Computed values

Al2GaIn2Sb5 (R3m, No. 160), 1 GPa; PET-OMat-S (machine-learned potential) (remark: without LO-TO splitting); top zone-centre optical mode: 314 cm⁻¹
rock-salt PbSe (Fm-3m), +3.6% shear strain between [001] and [110]; HSE (remark: without LO-TO splitting); top zone-centre optical mode: 40 cm⁻¹; vs measured: unstrained PbSe (NaCl type, Fm-3m): zone-centre TO phonon = 44 cm⁻¹ (77 K)
ScIn2BN4 (C2/m); r²SCAN (remark: without LO-TO splitting); top zone-centre optical mode: 699 cm⁻¹
SnScTe (P4/nmm, No. 129); DFT-LDA (remark: without LO-TO splitting); top zone-centre optical mode: 203 cm⁻¹
Ba3GeSe5 (I4/mcm); GGA-PBEsol (remark: without LO-TO splitting); top zone-centre optical mode: 296 cm⁻¹
BiSeI (C2/m); rev-vdW-DF2 (remark: without LO-TO splitting); top zone-centre optical mode: 174 cm⁻¹; vs measured: BiSeI (Pnma): highest zone-centre phonon = 181 cm⁻¹ (film, Raman)
Pd9Al2Cd (P-3m1); r²SCAN (remark: without LO-TO splitting); top zone-centre optical mode: 232 cm⁻¹
TiAg2Cs2S4 (C222, No. 21); GGA-PBEsol (remark: without LO-TO splitting); top zone-centre optical mode: 409 cm⁻¹
Sc4GeSe2S (P2/m, No. 10); MACE-MPA-0 (machine-learned potential) (remark: without LO-TO splitting); top zone-centre optical mode: 268 cm⁻¹
Pt3Nb (I4/mmm, No. 139); PET-OMat-S (machine-learned potential) (remark: without LO-TO splitting); top zone-centre optical mode: 160 cm⁻¹
Zr2NaPTe2 (R-3m, No. 166), fixed NaZr2AsTe2 cell; GGA-PBEsol (remark: without LO-TO splitting); top zone-centre optical mode: 346 cm⁻¹
Ga3AlPt4Ge4 (P-43m, No. 215), +2% uniaxial deformation along [001], cell otherwise fixed; GGA-PBEsol (remark: without LO-TO splitting); top zone-centre optical mode: 267 cm⁻¹
TiAuAgCs2S4 (C222, No. 21), 1.5 GPa; GGA-PBEsol (remark: without LO-TO splitting); top zone-centre optical mode: 408 cm⁻¹
Al6SbAs5 (Cm, No. 8); PET-MAD-S 1.6 (machine-learned potential) (remark: without LO-TO splitting); top zone-centre optical mode: 409 cm⁻¹
cubic inverse perovskite Ca3GeO, [001] axis strained uniaxially by -0.75%; r²SCAN (remark: without LO-TO splitting); top zone-centre optical mode: 364 cm⁻¹
Zn2Hg2CdSe5 (R3m, No. 160); GGA-PBEsol (remark: without LO-TO splitting); top zone-centre optical mode: 224 cm⁻¹
BaSiS3 (C2/m); GGA-PBEsol (remark: without LO-TO splitting); top zone-centre optical mode: 580 cm⁻¹
Cd3PClI2 (Pm, No. 6); HSE12s (remark: without LO-TO splitting); top zone-centre optical mode: 340 cm⁻¹
A15 V3Ge, [001] axis strained uniaxially by -1%; HSE12s (remark: without LO-TO splitting); top zone-centre optical mode: 333 cm⁻¹
rock-salt CaO, 12 GPa; r²SCAN+D4 (remark: without LO-TO splitting); top zone-centre optical mode: 348 cm⁻¹; vs measured: CaO (Fm-3m) at ambient pressure: highest zone-centre phonon = 311 cm⁻¹
Mg3Ni2Rh (P4/mmm, No. 123); HSE (remark: without LO-TO splitting); top zone-centre optical mode: 324 cm⁻¹
Si2N2O (Cmc21, No. 36), +3% equibiaxial strain in (001); r²SCAN (remark: without LO-TO splitting); top zone-centre optical mode: 1019 cm⁻¹
ZrSc2N3 (Immm, No. 71), [010] axis strained uniaxially by -0.5%; SevenNet-l3i5 (machine-learned potential) (remark: without LO-TO splitting); top zone-centre optical mode: 533 cm⁻¹
tetragonal YC2 (I4/mmm, No. 139), [110] axis strained uniaxially by -2%; GGA-PBEsol (remark: without LO-TO splitting); top zone-centre optical mode: 1643 cm⁻¹